Calculated properties

| Formula | Space group | Case | Functional | Remark | Result | measured |
|---|---|---|---|---|---|---|
| ordered In0.25Ga0.75N | P3m1 | - | PBE | - | hole effective mass (harmonic mean over directions) 0.420 m_0 | - |
| Mn-Fe-Pt compound MnFe2Pt3 | P4/mmm | - | PET-OMat-S (machine-learned potential) | - | bulk modulus 188 GPa | - |
| ordered Sn0.1Si0.4Ge0.5 | I-4m2 | - | r²SCAN | - | average volume per atom 22.6 Å3/atom | - |
| nickel silver cadmium germanide Ni2Ag2CdGe | P-6m2 | - | PBE | - | density of states N(E) averaged over approximately EF ± 0.2 eV 0.538 states/eV per atom | - |
| silver zinc indium sulfide Ag2ZnIn2S5 | P3m1 | +4.5% biaxial strain in the (0001) plane | PBE+D3(BJ) | - | density of states N(E) averaged over approximately EF ± 0.4 eV 0.363 states/eV per atom; strain energy 18.11 meV/atom; average in-plane stress (tensile positive) 2.498 GPa | - |
| cesium lithium indium chloride Cs2LiInCl6 | Fm-3m | - | PBE+D4+U | - | calculated minimum vertical band gap 2.784 eV | - |
| Ti-Nb-Co compound TiNb3Co8 | P-4m2 | - | PBEsol | - | formation energy -0.24 eV per atom | - |
| ordered Hf0.5Ti0.5RuO4 | P2/m | +2.4% uniaxial strain along [100] | PBE | - | average volume per atom 11.4 Å3/atom | - |
| Nb | - | +1.5% biaxial strain in the (001) plane | r²SCAN+SOC | - | average volume per atom 18.2 Å3/atom | unstrained Nb (Im-3m): volume = 18.56 Å³/atom (diffraction) |
| barium iron niobium oxide Ba2FeNbO6 | Amm2 | - | PBE | - | density of states N(E) averaged over approximately EF ± 0.2 eV 0.233 states/eV per atom; spin polarization near EF -56.19 %; largest local magnetic moment (spin contribution) 3.579 μB | - |
| Li2Ba3V4O13 | I4/mmm | - | PBE+U | - | largest local magnetic moment (spin contribution) 0.910 μB | - |
| hafnium molybdenum nitride HfMoN2 | P-3m1 | - | PBE | - | ρ_calc 11.39 g/cm^3; avg. NN distance rNN 2.229 Å; a-axis length 2.962 Å; lattice constant c 5.805 Å | - |
| ordered In0.125Ga0.875P0.625As0.375 | Cm | - | PBE | - | formation energy -0.36 eV per atom | - |
| HCl | I4mm | at 1 GPa | r²SCAN+D3(BJ) | doubtful | average volume per atom 17.2 Å3/atom | HCl (Cmc21) at ambient pressure: volume = 19.77 Å³/atom (diffraction) |
| CO2 | P6222 | at 6 GPa | PBEsol | - | average volume per atom 7.9 Å3/atom | CO2 (Pa-3) at ambient pressure: volume = 14.82 Å³/atom (150 K, diffraction) |
| Co-Ni-Cu compound CoNi2Cu3 | Pmmm | -3% uniaxial strain along [010], other dimensions held | EAM (force field) | - | strain energy 6.641 meV/atom; uniaxial tensile stress (negative in compression) -6.514 GPa | - |
| NiFe | C2/m | - | PBE | - | shortest Fe–neighbor distance in the first coordination shell 2.496 Å; largest Fe–ligand distance in the first coordination shell 2.561 Å | - |
| Ti-Pd-Zn compound Ti2PdZn | P4/mmm | -3% biaxial strain in the (001) plane | PBEsol | - | min. optical phonon freq. at Γ (imag. as negative) 99.42 cm⁻¹ | - |
| ScPS4 | I-4 | - | PBE | without LO-TO splitting | ω_max(Γ) 517 cm⁻¹ | - |
| copper chromium titanium telluride CuCrTiTe4 | Ima2 | - | BLYP | - | density of states N(E) averaged over approximately EF ± 0.4 eV 0.369 states/eV per atom; spin polarization near EF 21.67 %; largest local magnetic moment (spin contribution) 3.104 μB | - |
| body-centered cubic Ta | - | - | MACE-MPA-0 (machine-learned potential) | - | ΔE relative to P42/mnm -35.04 meV/atom | - |
| WSeTe | - | freestanding sheet, +0.75% uniaxial strain along a shortest lattice vector | PBEsol | - | strain energy 0.590 meV/atom; uniaxial stress as force per unit width (positive for tension) 0.799 N/m | - |
| cesium strontium vanadium oxide Cs2SrV4O12 | P4/mmm | - | r²SCAN | - | average volume per atom 18.6 Å3/atom | volume = 18.41 Å³/atom (diffraction) |
| ZrRh | Pm-3m | - | optB88-vdW | - | calculated energy band gap 0.00 eV | ZrRh (phase not stated): band gap = 0 eV (a metal, no gap) |